Simulation summary

According to r2SCAN, La2FeRhGe4 in No. 38 (-0.75% biaxial strain in the (010) plane) has an a of 4.149 Å, a unit-cell parameter b of 4.287 Å, a lattice parameter c of 17.77 Å, a mass per unit volume of 7.636 g/cm3, a mean nearest-neighbor separation of 2.614 Å and a minimum first-shell distance around La of 3.210 Å.
At the r2SCAN level, PdIn2Br4Cl2 in I4/mmm (-1% uniaxial strain along [001]) shows an a of 7.232 Å, a lattice parameter c of 9.819 Å, a mass per unit volume of 4.699 g/cm3, a mean nearest-neighbor separation of 2.667 Å, a minimum first-shell distance around Cl of 2.326 Å and a longest Cl–X distance (X = first-shell neighbor) of 2.326 Å.
At the HSE06+D3 level, C6I6 in P21/c (-1.5% biaxial strain in the (001) plane) shows an a of 8.790 Å, a unit-cell parameter b of 4.431 Å, a lattice parameter c of 18.06 Å, a mass per unit volume of 4.369 g/cm3, a mean nearest-neighbor separation of 1.745 Å and a minimum first-shell distance around I of 2.087 Å. When C6I6 (P21/c) is measured, a = 8.87, b = 4.29 Å (on the paper's own axes).
According to r2SCAN+rVV10, C10O10Tc2 in No. 15 has an a of 17.36 Å, a unit-cell parameter b of 6.809 Å, a lattice parameter c of 14.19 Å, a mass per unit volume of 2.326 g/cm3, a mean nearest-neighbor separation of 1.214 Å and a lattice angle β of the conventional cell of 125.9 °.